First-principles data

When AgInS2 (I-42d) is measured, the volume is 24.16 Å³/atom (diffraction). With DFT-PBEsol, we obtain for chalcopyrite silver indium disulfide an average volume per atom of 23.8 Å³/atom.

With SCAN+rVV10, we obtain for a neutral V_{Al} center (site 2 of 4) in TiAl7 (C2/m) (32 atoms/cell) a density of states within about 0.4 eV of the Fermi energy of 0.483 states/eV per atom.

Calculations on the (100) surface of Mg2Rh2Al (P4/mbm) (12.6 Å film) with hybrid DFT (HSE06) yield a computed VBM–CBM gap of 0.00 eV.

With SevenNet-0 (machine-learned potential), we obtain for a Sn_{Al} center in MnFe2Al (I4/mmm) (on 1 of 8 sublattice sites) a substitution energy E_sub of 1.34 eV.

With optB88-vdW, we obtain for a neutral V_{Nb} center in PdNb2S6 (C2/m) (27 atoms/cell) a density of states within about 0.4 eV of the Fermi energy of 0.258 states/eV per atom.

Calculations on Pt2CuAl (I4/mmm) with DFT (r2SCAN) yield a formation enthalpy of -0.76 eV/atom.

With DFT (r2SCAN), we obtain for Zr substituting for Cd in wurtzite CdS (P63mc) (1 in 18) (remark: doubtful) a substitution energy E_sub of 0.08 eV.

With DFT (r2SCAN), we obtain for a Ga_{Sb} center (site 2 of 3) in ordered CoAs0.25Sb0.75 (Pmm2) (on 1 of 12 sublattice sites) a unit-cell parameter a of 3.748 angstrom, a cell length b of 5.117 angstrom, a unit-cell edge length c of 6.508 angstrom, an average nearest-neighbor distance at the 6-coordinate dopant site of 2.518 angstrom and an atomic volume change ΔΩ/Ω_0 of -1.153 %.

Calculations on SrVSbO6 (Cm) with DFT (r2SCAN) yield an average volume per atom of 13.9 Å³/atom.

With DD-r2SCANH, we obtain for an I_{Se} center in Cs2AgNbSe4 (C2/c) (on 1 of 16 sublattice sites) (remark: doubtful) a computed largest energy gap near the Fermi level of 2.176 eV.

Calculations on a neutral O vacancy (next to 2 Ga and 2 Mg) in Mg2Ga3AlO8 (R3m) (28-atom cell) with hybrid DFT (HSE06) yield a computed largest energy gap near the Fermi level of 3.034 eV and a computed HOMO-LUMO gap of 3.034 eV.

Calculations on a Mg6AuBi2(10-10) slab (P-62m) (19.8 Å thick layer) with DFT (r2SCAN) yield a surface formation energy of 0.46 J/m².